Q: What does DFT (PBEsol) give for InGaAl2O6 [Cm] (-1% uniaxial strain along [100])?
A: The calculated E_g is 2.6 eV.

Task: estimate the DFT-LDA result for Pb2SeTe [R-3m] (-1% biaxial strain in the (0001) plane).
Answer: calculated E_g 0.2 eV
When unstrained PbSe0.5Te0.5 (alloy, Fm-3m) is measured, the band gap is 0.3 eV (300 K, optical gap).

Q: What does HSE06@PBE give for Mg3HgO4 [Cmmm] (-2.25% biaxial strain in the (100) plane, other dimensions held)?
A: The calculated E_g is 2.3 eV.

Task: estimate the HSE06+D3(BJ) result for cubic perovskite HgCsF3 [Pm-3m] ((001)-plane biaxial strain: +2%, cell clamped out of plane).
Answer: calculated E_g 2.4 eV